DFT results

formula	symmetry	system	functional	remark	result	experiment
NaFeNb2O6	P4/mmm	-	LDA+U	-	density of states within about 0.2 eV of the Fermi level 0.324 states/eV per atom; spin polarisation near the Fermi level -27.35 %; largest spin moment on one atom 3.491 μB	-
ZrGa2-type TiAl₂	-	+1.8% shear strain between [010] and [100]	DFT-r2SCAN	-	density of states within about 0.2 eV of the Fermi level 0.394 states/eV per atom; energy relative to the unstrained cell 1.378 meV/atom; shear stress 1.599 GPa	-
monoclinic Ag₂CuSn	#11	+1.2% biaxial strain in the (001) plane	DFT-PBE	doubtful: the k-mesh, or the interpolation on it, may be too coarse	density of states within about 0.2 eV of the Fermi level 0.265 states/eV per atom	-
fcc iridium	-	at 3 GPa	revTPSS	-	density of states within about 0.2 eV of the Fermi level 0.901 states/eV per atom; mean Fermi velocity 7.966 10⁵ m/s; Drude plasma energy (mean over directions) 10.74 eV; resistivity times mean free path, ρλ (mean over directions) 3.688 10⁻¹⁶ Ω m²	Ir (Fm-3m): product of resistivity and mean free path = 3.8 10⁻¹⁶ Ω m² (film, 295 K, by Fuchs' model, Fuchs-Sondheimer fit of resistivity against thickness)
PtCo3Ge2Si2	Pm	at 6 GPa	DFT (LDA)	doubtful: the average over energy may be far from the value at the Fermi level itself, and can even change the other way	density of states within about 0.2 eV of the Fermi level 0.384 states/eV per atom	-
titanium(III) oxychloride	-	sheet, +2.4% biaxial strain in its plane	DFT (LDA)	-	density of states within about 0.2 eV of the Fermi level 0.497 states/eV per atom; energy relative to the unstrained cell 10.49 meV/atom; mean in-plane stress, positive in tension 3.507 N/m	-
rhombohedral ordered Hf₀.₅Ti₀.₅Se₂	#166	at 6 GPa	rSCAN	-	density of states within about 0.2 eV of the Fermi level 0.490 states/eV per atom	-
orthorhombic HfZr₂SiN₂	#38	-	DFT-PBEsol	-	density of states within about 0.2 eV of the Fermi level 0.531 states/eV per atom	-
InSb2P3	Imm2	on the lattice of InAl2P3	DFT-PBEsol	-	density of states within about 0.2 eV of the Fermi level 0.363 states/eV per atom	-
Mn3Co3GaPb	P4mm	-	optB86b-vdW	-	density of states within about 0.2 eV of the Fermi level 1.095 states/eV per atom; spin polarisation near the Fermi level -54.37 %; largest spin moment on one atom 3.141 μB	-
InBi	F-43m	-	DFT-PBEsol	doubtful	density of states within about 0.2 eV of the Fermi level 0.101 states/eV per atom	-
NiAs-type molybdenum mononitride	#194	-	DFT-PBEsol	-	density of states within about 0.2 eV of the Fermi level 0.784 states/eV per atom	-
α-tungsten diphosphide	-	-0.5% biaxial strain in the (010) plane	DFT-PBEsol	-	density of states within about 0.2 eV of the Fermi level 0.267 states/eV per atom; energy relative to the unstrained cell 1.206 meV/atom; mean in-plane stress, positive in tension -2.639 GPa	-
rhombohedral TiMo₄	#166	-	DFT-PBEsol	-	density of states within about 0.2 eV of the Fermi level 0.902 states/eV per atom	-
monoclinic ordered NiGe₀.₂₅Si₀.₇₅	#6	+3.38% shear strain between [001] and [100]	DFT-PBE	-	density of states within about 0.2 eV of the Fermi level 0.299 states/eV per atom; energy relative to the unstrained cell 5.616 meV/atom; shear stress 4.195 GPa	-
tetragonal Ba₃NiP₂O	#123	-	DFT (LDA)	-	density of states within about 0.2 eV of the Fermi level 0.611 states/eV per atom; largest spin moment on one atom 0.002 μB	-